C22H42 [P-1]; r²SCAN+rVV10; volume per atom 7.4 Å³/atom; vs observed: volume 7.97 Å³/atom (173 K, diffraction)